crystal & symmetry & case & functional & remark & result & measured \\
\hline
Ti5Sr2Ba3O15 & C2/m & - & PBE+D3 & - & high-frequency dielectric constant 6.51 & - \\
siderite (FeCO3) & R-3c & - & BLYP & - & static εr 11.9 & static permittivity = 7 (siderite, mineral, radio to microwave frequency) \\
Th3P4-type La3S4 & - & - & vdW-DF-cx & - & ΔEf -2.31 eV/atom & formation enthalpy = -401 kcal/mol (298 K) \\
Cr2O3 & R-3c & - & revPBE+D3 & without LO-TO splitting & highest-frequency Γ mode without LO–TO splitting 638 cm-1 & - \\
CeTe3 & Cmcm & - & DFT-LDA & in its own antiferromagnetic order & net magnetic moment μ 0.00 μB per atom & - \\
Ru2USi2 & I4/mmm & - & optB88-vdW & - & unit cell dimension a 4.167 Å; cell parameter along the c axis 9.558 Å & a = 4.196, c = 9.745 Å (diffraction) \\
GaLiO2 & Pna21 & - & r²SCAN & - & isotropic modulus of rigidity 50.5 GPa; polycrystalline Young's modulus E 129 GPa; isotropic Poisson ratio ν 0.275; C11 181 GPa; C12 73.0 GPa; C13 56.3 GPa & - \\
kesterite-type ZnCu2GeSe4 & - & r2SCAN-optimized structure & r²SCAN0 & - & calculated min. direct gap 1.88 eV & band gap = 1.38 eV (powder, diffuse reflectance) \\
SrN2O6 & Pa-3 & - & HSE & - & mean atomic volume 13.4 Å^3/atom & volume = 13.23 Å³/atom (diffraction) \\
normal spinel Fe2ZnO4 & - & - & RPBE & - & compression modulus 143 GPa & bulk modulus = 178 GPa (franklinite, isothermal, third-order Birch-Murnaghan, K' = 4.6) \\
NdScO3 & Pnma & - & SCAN & - & mean atomic volume 12.9 Å^3/atom & volume = 12.91 Å³/atom (diffraction) \\
BaB6 & Pm-3m & - & LAK & - & isotropic modulus of rigidity 138 GPa; polycrystalline Young's modulus E 316 GPa; isotropic Poisson ratio ν 0.145; C11 392 GPa; C12 26.2 GPa; C13 26.2 GPa & Young's modulus = 385 GPa (298 K) \\
chalcopyrite ZnSiAs2 & I-42d & - & revPBE+D3 & - & calculated VBM–CBM gap 1.13 eV & band gap = 1.74 eV \\
L12 Rh3Sc & - & - & r²SCAN+D4 & - & mean atomic volume 14.6 Å^3/atom & volume = 14.83 Å³/atom (diffraction) \\
spinel ZnCr2S4 & Fd-3m & - & HSE06+D3 & D3 may have made this false & ω_max(Γ) with LO-TO splitting 413 cm-1 & - \\
B1 RbI & - & lattice parameters and atomic positions from r2SCAN+rVV10 & G0W0@r²SCAN & - & calculated min. direct gap 6.51 eV & band gap = 6.37 eV \\
Ba3NiSb2O9 & P63mc & - & revPBE+D3 & - & high-frequency dielectric constant 5.87 & - \\
ErPt2 & Fd-3m & - & LAK & - & ΔEf -1.12 eV/atom & formation enthalpy = -1.117 eV/atom (powder, direct synthesis calorimetry) \\
HgCr2S4 & Fd-3m & - & revPBE & without LO-TO splitting & highest-frequency Γ mode without LO–TO splitting 349 cm-1 & - \\
Fe2TiO4 & Imma & - & optB86b-vdW & - & compression modulus 171 GPa & Fe2TiO4 (spinel, Fd-3m): bulk modulus = 147 GPa \\
bixbyite In2O3 & Ia-3 & - & HSEsol & - & unit cell dimension a 10.059 Å & a = 10.118 Å (bcc cubic) \\
W2YbLiO8 & P2/c & - & r²SCAN+rVV10 & - & mean atomic volume 11.7 Å^3/atom & volume = 11.82 Å³/atom (diffraction) \\
B2 IrLu & - & - & vdW-DF3-opt2 & - & mean atomic volume 18.5 Å^3/atom & volume = 18.50 Å³/atom (diffraction) \\
rock-salt LiBr & Fm-3m & on the r2SCAN structure & RPA & - & energy of cohesion 3.08 eV/atom & cohesive energy = 3.23 eV per atom (NaCl type) \\
InSmBa2Se5 & Cmc21 & lattice parameters and atomic positions from r2SCAN+rVV10 & DD-RSH-CAM & 4f levels left out & calculated min. direct gap 2.41 eV & - \\
Cs2Sb & Pnma & - & vdW-DF2 & - & mean atomic volume 53.8 Å^3/atom & volume = 46.27 Å³/atom (diffraction) \\
rocksalt YbP & - & - & DFT-LDA & - & spin moment of ytterbium 0.00 Bohr magnetons & ordered moment = 0.79 μB (for Yb) \\
monazite-type VLaO4 & - & - & RPBE & - & mean atomic volume 14.8 Å^3/atom & volume = 13.91 Å³/atom (diffraction) \\
alpha′-V2NaO5 & - & - & DFT-LDA & - & ΔEf -2.61 eV/atom & - \\
CsOs2O6 & Fd-3m & - & PBE0 & - & unit cell dimension a 10.145 Å & a = 10.149 Å (β-pyrochlore) \\
Al20Ti2La & Fd-3m & - & DFT-LDA & - & compressional wave velocity vp 7.36 km s⁻¹; transverse sound velocity 4.46 km s⁻¹; θD 574 K & - \\
Nb3LiO8 & P21/c & - & r²SCAN+D4 & - & ΔEf -2.91 eV/atom & - \\